Calculated properties

Q: What does r2SCAN give for AlIn<sub>2</sub>GaS<sub>2</sub>Se<sub>4</sub> (space group P1)?
A: The crystallographic density D<sub>x</sub> is 4.415 g cm⁻³, the mean nearest-neighbour distance is 2.336 Å, the lattice parameter a is 6.858 Å, the cell parameter along the b axis is 6.862 Å, the c is 6.896 Å and the mean interatomic distance between gallium and its 4 nearest neighbouring atoms is 2.391 Å.

Q: What does HSE06 give for Ba<sub>2</sub>Zn<sub>2</sub>SiPb (space group P-6m2)?
A: The cell volume per atom is 30.3 A^3/atom.

Task: estimate the r2SCAN result for K<sub>2</sub>NaTaO<sub>8</sub> (space group I-42m).
Answer: low-frequency dielectric constant 14.9

Q: What does MACE-MPA-0 (machine-learned potential) give for HfRhCo<sub>4</sub> (space group F-43m)?
A: The lowest zone-center optical phonon frequency (negative if imaginary) is 95.85 1/cm.

Task: estimate the LDA result for NaCaClBr<sub>2</sub> (space group Cmcm).
Answer: hole eff. mass (directional harmonic avg.) 1.171 m0

Q: What does PBEsol give for AgInSeTe (space group I2<sub>1</sub>2<sub>1</sub>2<sub>1</sub>)?
A: The bulk elastic modulus is 48 GPa.

Q: What does PBEsol give for kesterite Ag<sub>2</sub>ZnSnTe<sub>4</sub> (under biaxial strain of +2.25% in the (001) plane) (remark: without LO-TO splitting)?
A: The maximum zone-center phonon frequency (no LO-TO splitting) is 174 1/cm.

Task: estimate the HSE06 result for lead titanium oxide (space group P2<sub>1</sub>/m) (under biaxial strain of -3% in the (100) plane).
Answer: calculated energy gap 4.04 eV

Q: What does SOGGA11-X give for LiBaAs (space group P6<sub>3</sub>/mmc)?
A: The calculated energy gap is 3.01 eV.

Task: estimate the MS-PBEl result for CdAlBiS (space group R3m) (fixed CdAlSbS cell).
Answer: calculated energy gap 0.00 eV

Q: What does BLYP give for BaMg<sub>2</sub>AgGe (space group I4mm) (remark: doubtful: it includes the strain energy of another functional's geometry)?
A: The E<sub>f</sub> is -0.45 eV per atom.

Q: What does r2SCAN give for MgCu<sub>2</sub>ZrTe<sub>4</sub> (space group I-42m)?
A: The lowest zone-center optical phonon frequency (negative if imaginary) is 46.71 1/cm.

Q: What does PBEsol+D3 give for Ba3Se2Te (space group P-3m1)?
A: The hole eff. mass (directional harmonic avg.) is 0.443 m0.

Task: estimate the LDA result for tetragonal iron hemiboride (space group I4/mcm) (under 8 GPa pressure) (remark: doubtful).
Answer: cell volume per atom 8.0 A^3/atom
As measured, Fe2B (I4/mcm) at ambient pressure has a volume of 9.24 Å³/atom (diffraction).

Q: What does PBEsol give for Mg<sub>2</sub>ZnN<sub>2</sub> (space group C2/m)?
A: The E<sub>f</sub> is -0.51 eV per atom.

Task: estimate the r2SCAN result for RbK2NaBr4 (space group No. 10).
Answer: low-frequency dielectric constant 6.7

Task: estimate the LDA result for BaLaCu2Bi2 (space group P-3m1).
Answer: average DOS within approximately ±0.2 eV of the Fermi level 0.551 states/eV per atom

Q: What does HSEsol give for FeGaSi (space group F-43m)?
A: The bulk elastic modulus is 171 GPa.

Q: What does r2SCAN give for CsSnSe<sub>3</sub> (space group P-1)?
A: The E<sub>f</sub> is -0.82 eV per atom.

Q: What does LDA give for BSeCl (space group Amm2) (remark: without LO-TO splitting)?
A: The maximum zone-center phonon frequency (no LO-TO splitting) is 989 1/cm.

Task: estimate the HSE06 result for HgSb<sub>2</sub>Se<sub>2</sub>Cl<sub>2</sub> (space group C2/m) (+2.4% biaxial (001) strain at constant perpendicular cell length).
Answer: calculated energy gap 1.46 eV

Q: What does SCAN+rVV10 give for Hf<sub>2</sub>BSe (space group P6<sub>3</sub>/mmc) (fixed Hf<sub>2</sub>CSe cell)?
A: The average DOS within approximately ±0.2 eV of the Fermi level is 0.378 states/eV per atom.

Q: What does DD-RSH-CAM give for RbPtO<sub>6</sub>I (space group P312) (fixed KPtO<sub>6</sub>I cell)?
A: The calculated min. direct gap is 5.786 eV.

Q: What does r2SCAN give for YWN<sub>3</sub> (space group R3c) (under 10 GPa pressure)?
A: The lowest zone-center optical phonon frequency (negative if imaginary) is 113.1 1/cm, the orientationally averaged electronic relative permittivity ε<sub>r</sub>,∞ is 11.60 and the long-wavelength refractive index n<sub>∞</sub> averaged over polarisation directions is 3.406.

Q: What does HSE06 give for Rb2CaThTe4 (space group P2/m)?
A: The calculated min. direct gap is 2.029 eV.

Q: What does rVV10 give for HfTi<sub>2</sub>S<sub>4</sub>Se<sub>2</sub> (space group P-3m1)?
A: The elastic tensor component C<sub>33</sub> is 43.78 GPa, the elastic tensor component C<sub>44</sub> is 11.27 GPa and the ν<sub>H</sub> is 0.243.

Task: estimate the MS-PBEl result for La<sub>2</sub>Y<sub>2</sub>PSbBi<sub>2</sub> (space group P2/m) (under biaxial strain of +2.4% in the (100) plane).
Answer: average DOS within approximately ±0.2 eV of the Fermi level 0.147 states/eV per atom

Task: estimate the r2SCAN result for InGa<sub>4</sub>P<sub>2</sub>As<sub>3</sub> (space group R3m) (under biaxial strain of +2.4% in the (0001) plane).
Answer: cell volume per atom 23.7 A^3/atom

Task: estimate the PET-MAD-S 1.6 (machine-learned potential) result for TiVB4 (space group P6/mmm).
Answer: cell volume per atom 8.1 A^3/atom

Q: What does HSE06 give for Hg<sub>4</sub>PbSe<sub>4</sub>Te (space group Imm2)?
A: The calculated energy gap is 0.48 eV.

Q: What does HSE06 give for MnGa<sub>2</sub>S<sub>2</sub>Se<sub>2</sub> (space group P1)?
A: The net spin moment is 0.71 Bohr magnetons per atom.

Q: What does PBEsol give for Be<sub>2</sub>Sn<sub>2</sub>P<sub>3</sub>As (space group C2) (under biaxial strain of +2.4% in the (001) plane)?
A: The lowest zone-center optical phonon frequency (negative if imaginary) is 92.47 1/cm.